Calculated properties

| compound | symmetry | system | theory | remark | result | experimental value |
|---|---|---|---|---|---|---|
| Cs$_{4}$MnAs$_{2}$Cl$_{12}$ | R$\bar{3}$m, No. 166 | - | GGA-PBE | - | net moment 0.3 μB per atom | - |
| AlB2-type NbB2 | P6/mmm | - | GGA-PBE | - | volume 9 Å³ per atom | - |
| Ga3Al3As5Sb | P3m1 | +2% biaxial strain in the (0001) plane | PET-OMat-S (machine-learned potential) | - | volume 25 Å³ per atom | - |
| SiSe$_{2}$ | P3$_{2}$21, No. 154 | - | LDA | - | elastic constant C33 107.5 GPa; elastic constant C44 21.40 GPa; Poisson's ratio (Hill average) 0.335; longitudinal speed of sound in a polycrystal 3.347 km/s; transverse speed of sound in a polycrystal 1.668 km/s; elastic Debye temperature 193.2 K | - |
| lithium yttrium silver phosphide LiYAgP$_{2}$ | Pmmm, No. 47 | -1% axial strain in the [010] direction | vdW-DF-cx | - | density of states within about 0.2 eV of the Fermi level 0.460 states/eV per atom; energy relative to the unstrained cell 0.590 meV/atom; uniaxial stress, positive in tension -0.945 GPa | - |
| hafnium titanium vanadium nitride HfTi$_{2}$V$_{2}$N$_{5}$ | R3m, No. 160 | (0001) plane strained biaxially by +0.8% | SevenNet-l3i5 (machine-learned potential) | - | energy relative to the unstrained cell 1.749 meV/atom; mean in-plane stress, positive in tension 3.627 GPa | - |
| lithium rhodium scandium oxide Li$_{2}$RhScO$_{4}$ | P$\bar{3}$m1, No. 164 | - | MACE-MPA-0 (machine-learned potential) | - | lowest optical phonon at the zone centre (negative if imaginary) -111.0 cm⁻¹ | - |
| Zn4S3O | P3m1 | -1% biaxial strain in the (0001) plane | PBE+D3(BJ) | - | theoretical smallest direct gap 0.844 eV | - |
| NaAuRe2O8 | I-4 | - | r²SCAN | - | lattice constant a 5.378 Å; lattice constant c 11.49 Å; density 7.196 g/cm³; mean distance to the nearest neighbour 1.872 Å | - |
| γ-GaSe | - | +2.4% (0001) biaxial strain, out-of-plane dimension fixed | LDA | doubtful: the gap is so narrow that the bands may be inverted | mean electron mass 0.07 electron masses | unstrained GaSe (hexagonal, P63/mmc): electron mass = 0.5 m_e (in the basal plane) |
| PbGe7 | Pmm2 | - | PBE+rVV10L | doubtful: it includes the strain energy of another functional's geometry | energy of formation 0.1 eV per atom | - |
| Mn-Ir compound Mn$_{3}$Ir | P6$_{3}$/mmc, No. 194 | (10$\bar{1}$0) plane strained biaxially by +1.6% | GGA-PBE | - | lattice constant c 4.107 Å; density 12.44 g/cm³; mean distance to the nearest neighbour 2.459 Å; shortest distance from Mn to its first shell of neighbours 2.422 Å; longest distance from Mn to its first shell of neighbours 2.803 Å; strain normal to the (10-10) plane -1.157 % | unstrained Mn3Ir (L12 (AuCu3 type), Pm-3m): density = 11.07 g/cm³ |
| VSiC$_{2}$ | P6$_{3}$mc, No. 186 | same cell size and shape as ZrSiC$_{2}$ | r²SCAN | - | mean distance to the nearest neighbour 2.029 Å; mean distance from the V site to its 4 nearest neighbours 2.078 Å | - |
| Ba2SrCaTi4O12 | I4/mmm | -3% biaxial strain in the (110) plane | GGA-PBEsol | - | volume 12 Å³ per atom | - |
| MgZnPI | P3m1 | at 8 GPa | HSE06@PBE | - | theoretical smallest direct gap 2.122 eV | - |
| ordered W$_{0.25}$Mo$_{0.75}$Te$_{2}$ | Pmm2, No. 25 | (010) plane strained biaxially by +2% | LDA | - | theoretical band gap 0.5 eV | - |
| Fe-Rh-Co compound Fe$_{2}$RhCo | Cmmm, No. 65 | (100) plane strained biaxially by +0.5% | GGA-PBEsol | - | volume 12 Å³ per atom | - |
| ordered In$_{0.5}$Ga$_{0.5}$Se | R3m, No. 160 | - | PBE+D3(BJ) | - | energy of formation -0.5 eV per atom | - |
| palmierite-type Sr$_{3}$V$_{2}$O$_{8}$ | - | -1.2% axial strain in the [0001] direction | vdW-DF | - | volume 15 Å³ per atom | unstrained Sr3V2O8 (R-3m): volume = 14.10 Å³/atom (diffraction) |
| GaAlB$_{2}$N$_{4}$ | P1, No. 1 | ordered, space group P1, 58% unlike pairs | GGA-PBE | - | hole mass (harmonic mean over directions) 2.080 m_e | - |
| LiCrMn3O8 | P-1 | - | r²SCAN | - | largest spin moment on one atom 2.850 μB | - |
| SiGe11 | P3m1 | - | PET-MAD-S 1.6 (machine-learned potential) | - | lowest optical phonon at the zone centre (negative if imaginary) 38.08 cm⁻¹ | - |
| TaWSe$_{3}$Te | P3m1, No. 156 | - | LDA | - | density of states within about 0.2 eV of the Fermi level 0.599 states/eV per atom | - |
| lead zirconium titanium oxide Pb$_{2}$ZrTiO$_{6}$ | Pmm2, No. 25 | (001) plane strained biaxially by +3% | LDA | doubtful: the cells may differ in a second way, such as a distortion that only some of them made, so their differences needn't come from the stated change | hole mass (harmonic mean over directions) 0.549 m_e | - |